DFT results

Within DFT-PBEsol, rock-salt NbC in Fm-3m (-4.5% biaxial strain in the (111) plane, other dimensions held) is found to have an average nearest-neighbor distance ⟨d_NN⟩ of 2.158 Å, a shortest C nearest-neighbour distance of 2.158 Å and a maximum distance from C to its first-shell neighbors of 2.158 Å.

monoclinic Ga2Al2AsPSb2 in Pm was studied in PET-OMat-S+D3(BJ) (machine-learned potential), where its average volume per atom equals 25.1 A^3/atom.

Within DFT-PBE, orthorhombic Sn3SiO8 in Immm (+1.5% biaxial strain in the (001) plane) is found to have a directionally averaged hole effective mass (harmonic mean) of 1.531 mₑ, a strain energy of 7.292 meV atom⁻¹ and a mean in-plane stress (negative in compression) of 6.432 GPa.

Within rVV10, ScB3N4 in P-6m2 is found to have a heat of formation of 0.15 eV per atom.

Within DFT-PBE, a sheet of CdSiSeTe2 (-0.5% uniaxial strain in its plane, at right angles to a shortest lattice vector) is found to have a computed band gap of 0.00 eV.

paraelectric NbLiO3 in R-3c was studied in DFT-PBE, where its directionally averaged hole effective mass (harmonic mean) equals 1.830 mₑ.

orthorhombic PbSnSeTe in Pmn21 was studied in rev-vdW-DF2, where its average volume per atom equals 31.1 A^3/atom.

Within DFT-r2SCAN, Co3PdNi2 in P3m1 is found to have a magnetic moment per atom of 1.21 μB per atom.

A sheet of InGaTe2 was studied in DFT-PBE, where its E_vac − E_CBM equals 4.25 eV.

Within rSCAN, orthorhombic VCrO4 in Cmcm (remark: doubtful: it includes the strain energy of another functional's geometry) is found to have an E − E(Cmmm) of -49.87 meV atom⁻¹.

Within DFT-PBEsol, hexagonal AuBSi in P63/mmc is found to have a density of electronic states g(E) within roughly 0.2 eV on either side of the Fermi level of 0.156 states/eV per atom.

WC-type HfN was studied in vdW-DF-cx, where its electronic DOS g(E_F) equals 0.856 states/eV per atom and its E − E(P63/mmc) equals 372.6 meV atom⁻¹.

Within DFT-PBEsol, tetragonal ZnMgTe2 in P-4m2 is found to have an average volume per atom of 30.6 A^3/atom.

Within PBE+U, monoclinic TaNb2VO8 in P2/m (-1.5% biaxial strain in the (100) plane) is found to have a computed band gap of 0.00 eV.

When unstrained ZrO2 (cubic, Fm-3m) is measured, the refractive index is 2.16. When unstrained ZrO2 (phase not stated) is measured, the electronic permittivity is 4.8 (from refractive index squared). Within DFT-PBE, polar orthorhombic ZrO2 (+3% biaxial strain in the (100) plane) is found to have a lowest zone-centre optic mode frequency (negative when imaginary) of 107.8 cm-1, an average ε_∞ of 5.528 and an isotropically averaged refractive index n(λ → ∞) of 2.351.

tetragonal SnCuO2 in P4mm was studied in PBEsol+D3(BJ), where its density of electronic states g(E) within roughly 0.2 eV on either side of the Fermi level equals 0.423 states/eV per atom and its avg. Fermi velocity v_F equals 3.317 10⁵ m/s.

Hf2Zr3TiN6 in Cm was studied in PET-MAD-S 1.6 (machine-learned potential), where its heat of formation equals -1.94 eV per atom.

Within HSE03, tetragonal Ti3Sr2BaO9 in P4/mmm is found to have a computed smallest direct gap of 3.186 eV.

hexagonal ZrTa2N3 in P-62m (on the lattice of Ta2NbN3) was studied in PBE+rVV10L, where its computed band gap equals 0.00 eV.

Within AM05, orthorhombic InLiSeTe in I212121 (-0.75% biaxial strain in the (001) plane) is found to have an average volume per atom of 29.7 A^3/atom.

As measured, W (Im-3m) has a bulk modulus of 324 GPa. Within DFT-PBE, W in Im-3m is found to have a compression modulus of 306 GPa.

In the lab, V2O5 (Pmmn) shows a volume of 12.80 Å³/atom (292 K, diffraction). Within DFT-PBEsol, tetragonal V2O5 in I4/mmm is found to have an average volume per atom of 15.2 A^3/atom.

monoclinic AlGa5N6 in Cm (-3.6% uniaxial strain along [010], other dimensions held) was studied in DFT (LDA), where its conduction-band effective mass equals 0.21 mₑ.

CuAu-ordered InGaSb2 was studied in DFT-r2SCAN, where its lowest zone-centre optic mode frequency (negative when imaginary) equals 42.62 cm-1.